DFT results

CdZnO2 [P4/mmm] / PBE / lattice constant a 3.241 Å / lattice constant c 4.567 Å / density 7.260 g/cm³ / mean distance to the nearest neighbour 2.284 Å / shortest distance from Cd to another atom 2.284 Å
C15 ZrZn2 [Fd-3m] / PBE / Poisson's ratio (Hill average) 0.283 / longitudinal speed of sound in a polycrystal 4.899 km/s / transverse speed of sound in a polycrystal 2.697 km/s / elastic Debye temperature 348.7 K; vs experimental value: Debye temperature = 327 K (cubic Laves, MgCu2 type, calorimetric, low-temperature heat capacity)
NaMnAs [P4/nmm], -1.2% biaxial strain in the (110) plane / TASK / hole mass (harmonic mean over directions) 0.462 m_e / largest spin moment on one atom 3.999 μB; vs experimental value: unstrained NaMnAs (tetragonal Cu2Sb-type, P4/nmm): ordered moment = 4 μB (powder, for Mn, neutron diffraction)
ordered In₀.₅Al₀.₅N [P3m1] / r2SCAN / volume 13 Å³ per atom
Be₁₂Fe [I4/mmm] / PBE / calculated band gap 0.0 eV
calcium monosilicide (CaSi) [Fm-3m] / revPBE (remark: doubtful: it includes the strain energy of another functional's geometry) / formation energy 0.2 eV per atom; vs experimental value: CaSi (Cmcm): formation enthalpy = -99.21 kJ/mol, or -0.5141 eV/atom (powder, 298 K, Knudsen effusion mass spectrometry and microbalance)
NaLi₂S₃ [Amm2] / PBEsol / volume 18 Å³ per atom
ZrSiC₂ [P3m1], under biaxial strain of -0.8% in the (0001) plane / r²SCAN+D3(BJ)-ATM (remark: doubtful) / mean electronic relative permittivity 12.96 / long-wavelength refractive index (mean over directions) 3.600
InGaAl2O6 [Cm] / PBE / electron effective mass 0.27 electron masses
NiCuIn4 [I422] / MACE-MPA-0 (machine-learned potential) / volume 19 Å³ per atom
GePb₂C₃ [C2/m] / PBE / formation energy 1.0 eV per atom
Ag2AlGaTe4 [I-4] / r2SCAN / formation energy -0.4 eV per atom
germanium diselenide (GeSe₂) [Pa-3] / r2SCAN / density of states within about 0.4 eV of the Fermi level 0.127 states/eV per atom
PtNiCu₂ [Pmm2] / MACE-MPA-0 (machine-learned potential) / lowest optical phonon at the zone centre (negative if imaginary) 96.44 cm⁻¹
Mn₃PtZn₄ [Cmmm], without spin polarization / PBEsol / lattice constant a 7.773 Å / lattice constant b 7.207 Å / lattice constant c 3.573 Å / density 10.31 g/cm³ / mean distance to the nearest neighbour 2.456 Å
3C-aluminum nitride, +1.6% (001) biaxial strain, out-of-plane dimension fixed / PBEsol / static dielectric constant 9; vs experimental value: AlN (F-43m): static permittivity = 8.07 (film, from the ellipsometric dielectric function)
ordered Sn₀.₃₇₅Ge₀.₆₂₅ [Cm], applied [010]–[100] shear of +6.75% / RPBE / calculated band gap 0.0 eV
NbCu [P-6m2] / LDA / formation energy 0.3 eV per atom
Sb2SeTe2 [C2/m] / PBE+D3(BJ) / volume 29 Å³ per atom; vs experimental value: Sb2SeTe2 (R-3m): volume = 30.32 Å³/atom (302 K, diffraction)
WTi3Si4 [Pmm2], at 8 GPa / PBEsol / calculated band gap 0.0 eV
TiMoSi₄ [Amm2], under biaxial strain of +2% in the (001) plane / PBE / calculated band gap 0.0 eV
ordered Ga₀.₇₅Al₀.₂₅N [Amm2] / PBE (remark: doubtful: it includes the strain energy of another functional's geometry) / formation energy -0.7 eV per atom
SnGeGaSb₃Te₈ [Pm], under uniaxial strain of -1.2% in the [010] direction / LDA / volume 29 Å³ per atom
Ga₃N₂P [P3m1], under biaxial strain of +2.4% in the (0001) plane / PET-OMAD-S (machine-learned potential) / energy relative to the unstrained cell 11.90 meV/atom / mean in-plane stress, positive in tension 5.527 GPa
ordered GeS₀.₆Te₀.₄ [I4/mmm] / r2SCAN / volume 23 Å³ per atom
ordered Mg₀.₂Hg₀.₈S [I-4m2] / PBEsol / formation energy -0.4 eV per atom
YGaAlN₃ [P2₁], under uniaxial strain of +2.4% in the [010] direction / PBE / lattice constant a 5.814 Å / lattice constant b 5.349 Å / lattice constant c 5.874 Å / density 4.765 g/cm³ / mean distance to the nearest neighbour 1.976 Å / shortest distance from N to its first shell of neighbours 1.897 Å
Cd₂ZnO₃ [C2/m] / r2SCAN / volume 13 Å³ per atom
ordered Hf₀.₂₅Zr₀.₂₅Ti₀.₅O₂ [Cmm2], under uniaxial strain of +0.5% in the [100] direction / MS2 / hole mass (harmonic mean over directions) 2.327 m_e
PtCoGeSi [Pmc2₁] / PBEsol (remark: doubtful: it includes the strain energy of another functional's geometry) / formation energy -0.5 eV per atom
KNi₂Se₂ [I4/mmm], under biaxial strain of +1% in the (001) plane / PBEsol / density of states within about 0.2 eV of the Fermi level 1.073 states/eV per atom / energy relative to the unstrained cell 0.826 meV/atom / mean in-plane stress, positive in tension 0.680 GPa
KBiAlTaO₆ [P4mm] / MACE-MPA-0 (machine-learned potential) / formation energy -2.5 eV per atom